Computed values

1. CuAuSn (R-3m): GGA-PBEsol ρλ along the c-axis 13.42 10⁻¹⁶ Ω m²
2. ZrHf₂S₆ (Cm, no. 8): r²SCAN unit-cell edge length a 18.75 Å, cell length b 3.691 Å, unit-cell edge length c 5.926 Å, theoretical density 5.189 g/cm³, mean nearest-neighbour (NN) spacing 2.526 Å, conventional unit-cell parameter β 90.49 °
3. Sn₂ZrS₄Se₂ (P3m1, no. 156), external pressure of 1 GPa: HSE06+D3(BJ) computed Eg (direct) 1.803 eV
4. SrRuO3 (I4/mcm), +0.5% biaxial strain in the (110) plane: WC magnetic moment 0.32 μB per atom [experimental value: unstrained SrRuO3 (GdFeO3-type orthorhombic perovskite, Pnma): saturation moment per atom 0.32 μB (approximate)]
5. InCuAgSc (F4̄3m, no. 216), (001) in-plane biaxial strain of +2%: r²SCAN mean atomic volume 17.9 Å³ per atom
6. RuRb₂O₂Cl₄ (I4/mmm, no. 139), in the Cs₂RuO₂Cl₄ lattice: GGA-PBEsol relative permittivity εr (electronic contribution, averaged over directions) 2.781, mean long-wavelength refractive index 1.668
7. 3R-CuLaO₂, (0001) in-plane biaxial strain of +1.2%: PET-OMAD-S (machine-learned potential) (remark: without LO-TO splitting) highest optical phonon frequency at Γ 626 cm-1 [experimental value: unstrained CuLaO2 (3-layer polytype, R-3m): highest zone-centre phonon 652 cm⁻¹ (powder, Raman)]
8. SrCaLa4In2N2 (I4/mmm), +2.4% uniaxial strain along [110]: r2SCAN+SOC mean atomic volume 27.2 Å³ per atom
9. PbSi₃Ge₄ (R3m, no. 160): HISS+SOC computed electronic band gap 0.00 eV
10. LaYCN2O2 (P3m1): PBE0 computed electronic band gap 5.87 eV
11. Sn₂Pd₃Ca₂ (R3m, no. 160): r²SCAN mean atomic volume 21.4 Å³ per atom
12. ZnNi₂Sc₃ (P4/mmm, no. 123): AM05 (remark: doubtful) density of states N(E) averaged over approximately EF ± 0.2 eV 0.718 states/eV per atom
13. Ge₂O₃ (R3̄, no. 148): rVV10 elastic constant C13 15.47 GPa, elastic constant C33 31.01 GPa, elastic constant C44 7.81 GPa, Poisson's ratio from the Hill-averaged bulk and shear moduli 0.272
14. RhAg₂CsF₆ (R3̄, no. 148), uniaxially strained by +1.6% along [112̄0]: PET-OMat-S (machine-learned potential) mean atomic volume 18.6 Å³ per atom
15. InAu₂Hf (P4/mmm, no. 123): r²SCAN basal-plane ρλ 9.686 10⁻¹⁶ Ω m², ρλ along the c-axis 13.21 10⁻¹⁶ Ω m²
16. VRuIr2O8 (Immm): SCAN magnetic moment 0.12 μB per atom
17. Ag2BiGaS4 (I-4): r2SCAN+D3(BJ) relative permittivity εr (electronic contribution, averaged over directions) 7.173, mean long-wavelength refractive index 2.678
18. GaCuAg₂F₆ (C2/m, no. 12): r²SCAN E_form -1.88 eV atom⁻¹
19. Al₂InNAs₂ (I4̄m2, no. 119), (001) in-plane biaxial strain of +1%: GGA-PBEsol mean atomic volume 19.1 Å³ per atom
20. RbKCs₂O₄Cl₂ (Cm, no. 8): r2SCAN+D4 (remark: doubtful: the average over energy may be far from the value at the Fermi level itself, and can even change the other way) density of states N(E) averaged over approximately EF ± 0.4 eV 1.046 states/eV per atom
21. TaCa₂NO₃ (Cmcm, no. 63), in the Sr₂TaNO₃ lattice: GW (G0W0@r2SCAN) computed electronic band gap 2.05 eV
22. GeP₂ (Pa3̄, no. 205): DFT-LDA computed electronic band gap 0.00 eV
23. Ga₂SrP₂ (P6₃/mmc, no. 194): HSE computed Eg (direct) 1.156 eV
24. Zn₃Mg₂S₂Te₃ (R3m, no. 160): GGA-PBEsol elastic constant C13 31.41 GPa, elastic constant C33 93.06 GPa, elastic constant C44 15.14 GPa, Poisson's ratio from the Hill-averaged bulk and shear moduli 0.329, longitudinal wave speed cL in a polycrystal 4.154 km s⁻¹, transverse wave speed cT in a polycrystalline solid 2.099 km s⁻¹
25. Sc2RuCd2 (I4/mmm): HSE density of states N(E) averaged over approximately EF ± 0.2 eV 0.318 states/eV per atom
26. Cu₄CdMgO₆ (Pmm2, no. 25): MACE-MPA-0 (machine-learned potential) mean atomic volume 11.3 Å³ per atom
27. FeSi (P6/mmm): HSE (remark: doubtful) lowest zone-center optical phonon frequency (negative if imaginary) 169.8 cm-1
28. B₂NP (I4̄2d, no. 122), external pressure of 6 GPa: AM05 mean atomic volume 8.4 Å³ per atom
29. NiPtRuW (Pmmm, no. 47): WC (remark: doubtful: it includes the strain energy of another functional's geometry) ΔE_mix vs. P4/mmm WRu₂Ni and P4/mmm WPt₂Ni -75.95 meV/atom
30. ordered Ga₀.₂Al₀.₈As (R3m, no. 160): GGA-PBEsol lowest zone-center optical phonon frequency (negative if imaginary) 46.64 cm-1
31. CoFeMn₂Ba₂P₄ (C222, no. 21), external pressure of 6 GPa: PBEsol+DMFT largest screened d-shell local moment in the paramagnetic phase 0.563 μB, max. instantaneous d moment 2.000 μB, m*/m_band 1.486
32. Hf₃Se₂Te₄ (P3̄m1, no. 164): rVV10 density of states N(E) averaged over approximately EF ± 0.2 eV 0.276 states/eV per atom, Hill-averaged shear modulus GH 20.01 GPa, isotropic Young's modulus in the Voigt–Reuss–Hill (VRH) scheme 49.37 GPa, elastic constant C11 81.10 GPa, elastic constant C12 16.16 GPa, elastic constant C13 13.51 GPa